We ran OFR2 on iron monoaluminide (space group Pm-3m, no. 221) and found that its mean atomic volume is 11.5 Å3/atom. When it is measured, the volume is 12.32 Å³/atom (diffraction).
When the rubidium sodium cadmium fluoride RbNaCdF₆ (space group P312, no. 149) is calculated with PET-MAD-S 1.6 (machine-learned potential), the mean atomic volume is 19.2 Å3/atom.
When Ca6SiGeO2 (space group Imm2) (at 2 GPa) is calculated with r2SCAN+SOC, the mean atomic volume is 20.2 Å3/atom.
We ran PET-OMAD-S (machine-learned potential) on LaCuAl₅ intermetallic (space group P4/mmm, no. 123) and found that its mean atomic volume is 18.6 Å3/atom.
When elemental rhodium (space group P6₃/mmc, no. 194) ((0001) plane strained biaxially by +2%) is calculated with LDA, the mean atomic volume is 13.7 Å3/atom. Experimentally, unstrained Rh (Fm-3m) has a volume of 13.75 Å³/atom (diffraction).
We ran r2SCAN+D3(BJ) on O9 Se4 (space group R-3, no. 148) ((0001) plane strained biaxially by -1%) and found that its mean atomic volume is 12.4 Å3/atom.
When the hafnium tin selenide HfSnSe₄ (space group P-3m1, no. 164) (1/1 superlattice) is calculated with r2SCAN+D3(BJ), the mean atomic volume is 25.8 Å3/atom.
When MgRuGa intermetallic (space group Pmmm, no. 47) ((100) plane strained biaxially by +1.6%) is calculated with MACE-MPA-0 (machine-learned potential), the mean atomic volume is 19.0 Å3/atom.